Computed values

## TiCu6Al6 (space group C2/m), Ge substituting for Al (site 2 of 3), 1 in 12
r2SCAN+rVV10+SOC results
remark: doubtful: it includes the strain energy of another functional's geometry
substitution energy E_sub: 0.7 eV

## V5Ga3 (space group I-4m2, tetragonal)
rMS-RPBEl results
near-Fermi-level density of states (DOS, window half-width ≈ 0.4 eV): 0.691 states/eV per atom

## Zr2PtGa2 (space group P4/mbm), (100) surface, 6.5 Å film
r2SCAN results
workfunction: 3.7 eV

## Ba2UCoO6 (space group Fm-3m)
PBEsol results
a-axis length: 8.269 Å
volumetric mass density: 7.843 g cm⁻³
mean nearest-neighbour distance: 2.229 Å
mean separation ⟨d⟩ between barium and its 12 closest neighbors: 2.924 Å
experiment: a = 8.374 Å (experimental value quoted from Galasso)

## AuCu2Zn (space group Pmmm, orthorhombic), silver substitutional on copper, 1-in-16 replacement
HSE06 results
remark: doubtful: it includes the strain energy of another functional's geometry
substitution energy E_sub: 0.2 eV

## orthorhombic copper germanate, atomically thin sheet, layer number N = 1
PBEsol+DMFT results
remark: not the ground state
long-time d-shell moment in the paramagnet (maximum over sites): 0.855 μ_B
largest instantaneous d-shell magnetic moment: 0.940 μ_B

## Tl2ZrBr6 (space group R-3, rhombohedral), lead substitutional on thallium, 1-in-8 replacement
r2SCAN+rVV10 results
a-axis length: 7.426 Å
lattice parameter c: 18.00 Å
doped-site bond distance d_avg, averaged over the 9 nearest neighbours: 3.477 Å
change in average atomic volume: 0.328 %

## HfSnS2Te2 (space group P2/m, monoclinic), atomically thin sheet, 2L
r2SCAN+rVV10 results
remark: doubtful
workfunction: 5.5 eV

## auricupride (AuCu3), palladium substitutional on gold, 1-in-8 replacement
r2SCAN results
a-axis length: 3.727 Å
doped-site bond distance d_avg, averaged over the 12 nearest neighbours: 2.613 Å
change in average atomic volume: -0.771 %

## CdBi2PbO6 (space group R3, rhombohedral), fluorine substitutional on oxygen (site 1 of 2), 1-in-24 replacement
SevenNet-l3i5 (machine-learned potential) results
substitution energy E_sub: -1.7 eV

## Sr3Ca5 (space group Cmmm, orthorhombic)
PBEsol results
near-Fermi-level density of states (DOS, window half-width ≈ 0.4 eV): 1.269 states/eV per atom

## La2Y2Al3Ga (space group P-4m2)
HSE06 results
remark: doubtful: it includes the strain energy of another functional's geometry
formation energy referenced to the Fm-3m phases of LaYAl2 and LaYGa2: 4.183 meV/atom

## (110) HfPd2Ag surface (space group P4/mmm, tetragonal), 7.2 Å thick layer
HSE06 results
workfunction: 4.4 eV

## PtPd3Ni4 (space group I4/mmm, tetragonal)
r2SCAN+rVV10 results
net magnetic moment μ: 0.6 μ_B/atom

## (10-11) CaPt6B2 surface (space group P6/mmm, hexagonal), 3.6 Å thick layer
r2SCAN results
mean nearest-neighbour distance: 2.188 Å
slab thickness between the outermost nuclei: 1.983 Å
minimum nearest-neighbour distance: 2.076 Å

## CdBr2 (cadmium(II) bromide) (space group R-3m, rhombohedral), atomically thin sheet, 3L
rVV10 results
remark: doubtful
hole effective mass (harmonic mean over directions): 0.970 mₑ

## Co2NiPtCu6 (space group Pm, monoclinic)
PBEsol results
net magnetic moment μ: 0.3 μ_B/atom

## YScSi (space group I4/mmm), (100) surface, 8.3 Å film
r2SCAN+D3(BJ) results
surface energy γ: 1.6 J m⁻²

## Mn3ZnC (space group Pm-3m, cubic)
v2-sregTM results
near-Fermi-level density of states (DOS, window half-width ≈ 0.4 eV): 0.666 states/eV per atom
electron spin polarization in an energy window around EF: -30.60 %
maximum atom-resolved spin moment: 2.379 μ_B
experiment: ordered moment = 1.6 μB (cubic, for Mn, ferromagnetic cubic phase, between 233 K and 380 K)

## SiO2 (silicon dioxide) (space group Pmma, orthorhombic), nitrogen substitutional on oxygen (site 2 of 4), 1-in-24 replacement
evGW@r2SCAN results
remark: doubtful
calculated widest gap in the density of states around EF: 6.076 eV
experiment: undoped SiO2 (phase not stated): band gap = 9.0 eV (300 K)

## SrNiGa3 (space group I4mm), (100) surface, 4.3 Å film
r2SCAN+rVV10 results
near-Fermi-level density of states (DOS, window half-width ≈ 0.2 eV): 0.660 states/eV per atom

## ZrInSn (space group Cmcm, orthorhombic), neutral indium vacancy, simulation box of 36 atoms
r2SCAN results
near-Fermi-level density of states (DOS, window half-width ≈ 0.4 eV): 0.460 states/eV per atom

## BaO10 (space group P4/mmm, tetragonal)
r2SCAN+D3(BJ) results
a-axis length: 6.088 Å
lattice parameter c: 5.098 Å
volumetric mass density: 2.613 g cm⁻³
mean nearest-neighbour distance: 1.375 Å
mean separation ⟨d⟩ between barium and its 8 closest neighbors: 2.635 Å

## TaNb8 (space group I4/mmm), neutral Nb vacancy (next to 8 Nb), 27-atom cell, Ta-rich
r2SCAN results
formation energy E_f: 2.9 eV